[LDA] BN [P-6m2]: arithmetic mean of the Voigt and Reuss shear moduli = 97.08 GPa, aggregate Young's modulus Y (VRH) = 236.5 GPa, elastic tensor component C11 = 907.8 GPa, elastic tensor component C12 = 208.2 GPa, elastic tensor component C13 = -0.26 GPa [expt.: BN (phase not stated): Young's modulus = 83 GPa (ceramic, hot-pressed, 5% porosity); BN (zincblende, F-43m): shear modulus = 399 GPa (single crystal, Brillouin scattering)]
[rigid-ion Morse (force field)] wurtzite ZnO [No. 186]: arithmetic mean of the Voigt and Reuss shear moduli = 39.18 GPa, aggregate Young's modulus Y (VRH) = 108.2 GPa, elastic tensor component C11 = 213.2 GPa, elastic tensor component C12 = 140.1 GPa, elastic tensor component C13 = 121.1 GPa, elastic tensor component C33 = 178.0 GPa [expt.: shear modulus = 45.5 GPa (298 K, isotropic average from single-crystal elastic constants), Young's modulus = 124 GPa (298 K), C11 = 209 GPa (single crystal), C12 = 117.7 GPa (hexagonal), C13 = 101.3 GPa (hexagonal, single crystal, 293 K, ultrasonic), C33 = 221 GPa (hexagonal, single crystal, 293 K, ultrasonic)]